First-principles data

| crystal | symmetry | system | experiment | functional | remark | result |
|---|---|---|---|---|---|---|
| K$_2$ZnZrS$_4$ | P2/m | - | - | vdW-DF3-opt1 | - | lowest Γ-point phonon frequency excluding acoustic modes (imaginary reported as negative) -34.20 cm-1 |
| BeMgSn$_2$P$_4$ | I$\bar{4}$2m | - | - | r²SCAN | without LO-TO splitting | highest optical phonon frequency at Γ 529 cm-1 |
| HfZrN$_2$ | P$\bar{3}$m1 | - | - | HISS | - | theoretical bandgap 0.00 eV |
| In$_3$GaSe$_4$ | R3m | uniaxially strained by +1.6% along [11$\bar{2}$0], zero transverse strain | - | MACE-MPA-0+D3(BJ) (machine-learned potential) | without LO-TO splitting | highest optical phonon frequency at Γ 248 cm-1 |
| WMoRh2 | I4/mmm | - | - | vdW-DF-cx | - | density of states within about 0.2 eV of the Fermi energy 0.506 states/eV per atom; average Fermi velocity 6.951 10⁵ m/s |
| InGa$_2$AlO$_6$ | R$\bar{3}$ | under an applied pressure of 5 GPa | - | PET-OMat-S+D3(BJ) (machine-learned potential) | - | mean phonon thermal conductivity κ$_{ph}$ at a temperature of 300 K 7.332 W/(m·K); lattice contribution to the thermal conductivity normal to the c axis at room temperature 7.124 W/(m·K); lattice contribution to the c-axis thermal conductivity at room temperature 7.748 W/(m·K); average κ$_L$ at room temperature (isotopically pure) 7.351 W/(m·K) |
| FeRu$_3$Ga$_{12}$ | Amm2 | +3.6% isotropic strain within the (001) plane | - | r²SCAN | - | lowest Γ-point phonon frequency excluding acoustic modes (imaginary reported as negative) 61.96 cm-1 |
| BaZnAlSi$_2$ | I$\bar{4}$m2 | - | - | PET-MAD-S 1.6 (machine-learned potential) | - | G$_{Hill}$ 36.83 GPa; polycrystalline Young's modulus (Hill) 92.46 GPa; single-crystal elastic constant C11 103.7 GPa; single-crystal elastic constant C12 52.46 GPa; single-crystal elastic constant C13 45.31 GPa; single-crystal elastic constant C33 79.85 GPa |
| Cd2SO | P-4m2 | - | - | HSE06 | - | theoretical bandgap 1.02 eV |
| FeSi | Pm$\bar{3}$m | +2% isotropic strain within the (001) plane | unstrained FeSi (cubic, P213): band gap 0.06 eV (single crystal, electrical resistivity) | HSE06 | - | theoretical bandgap 0.00 eV |
| Cd3Zn2Al | Cmmm | - | - | HSE06 | without LO-TO splitting | highest optical phonon frequency at Γ 187 cm-1 |
| SrCa2Te3 | P-3m1 | - | - | PBEsol+D3(BJ) | - | theoretical lowest direct bandgap 2.470 eV |
| Mg$_2$NiN$_2$ | C2/m | - | - | M06-SX | doubtful | theoretical lowest direct bandgap 1.070 eV |
| La2AgCu3 | Pmm2 | - | - | MS2 | - | density of states within about 0.2 eV of the Fermi energy 0.640 states/eV per atom |
| HgInPTe | R3m | -1.5% biaxial strain in the (10-10) plane | - | LDA | - | average volume per atom 28.5 Å3/atom |
| SrB$_2$PtO$_6$ | R$\bar{3}$ | +2% isotropic strain within the (11$\bar{2}$0) plane | - | PET-MAD-S 1.6 (machine-learned potential) | - | E$_{strained}$ − E$_{unstrained}$ 5.532 meV/atom; mean in-plane stress σ$_∥$ (positive = tensile) 3.737 GPa |
| Li$_2$CdGeSe$_2$Te$_2$ | Fmm2 | - | - | HSE12s | - | theoretical bandgap 1.43 eV |
| In$_3$Ga$_4$SbAs$_6$ | Cm | - | - | r²SCAN | - | lowest Γ-point phonon frequency excluding acoustic modes (imaginary reported as negative) 38.47 cm-1 |
| Ba2TlO3Br | P4/nmm | - | - | GW (G₀W₀@PBE) | - | theoretical bandgap 0.78 eV |
| Ba2ZnWO6 | Fm-3m | - | volume 13.37 Å³/atom (diffraction) | PET-MAD-S 1.6 (machine-learned potential) | - | average volume per atom 13.4 Å3/atom |
| Ta$_4$Nb$_4$CoRu | Cmmm | - | - | LDA | - | magnetization M 0.00 μB per atom |
| Hf$_2$BSe | R3m | - | - | PBEsol | - | formation energy from the elements -1.05 eV per atom |
| Nb4Ti3Mo2 | P-3m1 | - | - | r²SCAN | - | electron-phonon resistivity at 300 K 58.8 μΩ cm |
| AgYSn$_2$ | P4/mmm | constrained to the MgYSn$_2$ lattice | - | r²SCAN | - | lowest Γ-point phonon frequency excluding acoustic modes (imaginary reported as negative) 50.91 cm-1 |
| Ir$_4$Sb$_4$TeSe$_3$ | R3 | - | - | mBEEF | - | formation energy from the elements -0.44 eV per atom |
| TiNi5 | Cmmm | -2% uniaxial strain along [001] | - | r2SCAN+rVV10 | - | density of states within about 0.2 eV of the Fermi energy 1.018 states/eV per atom; E$_{strained}$ − E$_{unstrained}$ 2.154 meV/atom; uniaxial stress (+ tensile, − compressive) -3.122 GPa |
| CsKLa2O4 | P-6m2 | - | - | r²SCAN | - | average volume per atom 19.9 Å3/atom |
| SnSb$_2$Te$_4$ | R$\bar{3}$m | - | - | r2SCAN+rVV10 | - | theoretical lowest direct bandgap 0.399 eV |
| NbTiCN | P$\bar{6}$m2 | - | NbTiCN (alloy, Fm-3m): Poisson's ratio 0.22 (sound velocity) | PET-OMat-S (machine-learned potential) | - | single-crystal elastic constant C44 119.6 GPa; Poisson's ratio from the Hill-averaged bulk and shear moduli 0.266; longitudinal sound speed in the polycrystalline material 8.291 km/s; aggregate shear-wave velocity V$_S$ 4.679 km/s; Debye temperature from elastic constants 696.2 K |
| Ta$_2$Co | I4/mcm | under biaxial strain of -3% in the (001) plane, other dimensions fixed | - | r²SCAN | - | lowest Γ-point phonon frequency excluding acoustic modes (imaginary reported as negative) 114.5 cm-1 |
| Y$_2$AuAg | Amm2 | - | - | PET-OMat-S (machine-learned potential) | - | formation energy from the elements -0.63 eV per atom |
| Ti$_2$Al | P$\bar{6}$2m | - | - | LDA | - | average volume per atom 15.9 Å3/atom |